DFT results

formula	space group	case	method	remark	result	experimental value
VTaO5	#63	-	DFT-r2SCAN	-	volume 16.7 Å³ per atom	VTaO5 (Pnma): volume = 16.19 Å³/atom (diffraction)
CoMnAs	#129	-	DFT-r2SCAN	-	formation energy -0.33 eV per atom	-
PbCa3Se4	#221	-	DFT-HSE06	-	calculated least direct gap 1.48 eV	-
Sn2BiAgSe4	#10	-	HSEsol	-	calculated band gap 0.00 eV	-
Sr2PI	R-3m	-	DFT-r2SCAN	-	volume 34.8 Å³ per atom	-
Be2Ir	#62	-	DFT-PBE	-	shear modulus 116.5 GPa; Young's modulus 294 GPa	-
ordered Na0.5Li1.5O	#72	-	r2SCANh	-	net magnetic moment 0.00 μB per atom	-
VRhO4	#59	-	DFT-r2SCAN	-	net magnetic moment 0.00 μB per atom	-
LiVMoCl6	P312	-	r2SCAN+U	-	formation energy -1.53 eV per atom	-
InBaLiSb2	#119	-	HSEsol	-	formation energy -0.80 eV per atom	-
MoNb4Eu5O20	#15	-	DFT-r2SCAN	-	formation energy -3.10 eV per atom	-
RbBaAgC4	I4mm	-	DD-RSH-CAM with spin-orbit coupling	-	calculated excess of the least direct gap over the band gap by DD-RSH-CAM 0.26 eV	-
Tc3La4O12	#148	-	DFT-r2SCAN	-	calculated least direct gap 1.73 eV	-
AlCo3Y2	#155	-	DFT-r2SCAN	-	density 6.28 g/cm³; energy above competing phases 56 meV/atom; cohesive energy 4.54 eV/atom; states at Fermi level 0.72 per eV per atom	-
NaBeN	Cmce	start: r²SCAN	GW (G0W0 from r2SCAN)	-	calculated band gap 3.13 eV	-
CoSe	#164	double counting: fixed, kelvin: 600	PBEsol+DMFT at 600 K with a fixed double counting, paramagnetic	-	mass enhancement by DMFT 2.2; electronic heat capacity coefficient γ by DMFT, per formula unit 10.4 mJ/(mol K²); paramagnet's largest lasting local moment along one axis by DMFT 0.7 μB; largest instantaneous local moment along one axis by DMFT 1.70 μB	-
CdYbSi	#194	-	DFT-r2SCAN	-	calculated band gap 0.00 eV	-
MoSbO4	I41md	-	a study of an altermagnet's splitting in HSE06 (with r2SCAN+U's k-mesh correction)	-	mean altermagnetic splitting in HSE06 0.073 eV	-
Bi2S3	P-3m1	-	an optimally tuned hybrid (PBE-based)	-	tuned share of exact exchange at short range 18.4 %; spread of the Wannier function that it's tuned on 3.63 Å²	-
AlScSrBaTe5	#36	-	DFT-r2SCAN	-	formation energy -1.49 eV per atom	-
Ce2LaI2Br5	#139	-	r2SCAN+U	-	bulk modulus 35 GPa	-
RuMnSr2O6	#83	-	DFT-r2SCAN	-	net magnetic moment 0.10 μB per atom	-
MgSO3·5H2O	P1	no spin	r2SCAN+rVV10	-	density 1.95 g/cm³; cohesive energy 3.86 eV/atom	-
Sr2FeO5C	#38	-	r2SCAN+U	-	largest atomic moment 3.31 μB; magnetisation 0.00 T; lead of parallel spins over the best other order -110 meV per magnetic atom	-
Be3Ir	#139	-	DFT-PBEsol	-	net magnetic moment 0.00 μB per atom	-
pyrochlore Ti2La2O7	-	-	DFT-r2SCAN	-	calculated band gap 3.27 eV	Ti2La2O7 (P21): optical gap = 4.0 eV
CaB2O4	C2/c	-	mBJ	-	calculated band gap in mBJ 7.81 eV	-
TiSb2S5	#12	-	DFT-HSE06	-	calculated band gap 0.00 eV	-
NbSiBr8	#2	nonmagnetic calculation	r2SCAN+rVV10	-	calculated least direct gap 1.29 eV	-
beta-Ga2O3	C2/m	-	DFT-r2SCAN	-	net magnetic moment 0.00 μB per atom	-
Al2Hg3Cl8	#2	-	r2SCAN+D4	-	volume 27.2 Å³ per atom	Al2Hg3Cl8 (P21/c): volume = 28.89 Å³/atom (diffraction)
Fe2CuO4	#160	-	DFT-r2SCAN	the magnetic order is undecided	largest atomic moment 3.80 μB; magnetisation 0.00 T; size of the spin polarisation at Fermi level 0.0 %	Fe2CuO4 (spinel): saturation magnetisation = 0.176 T (293 K)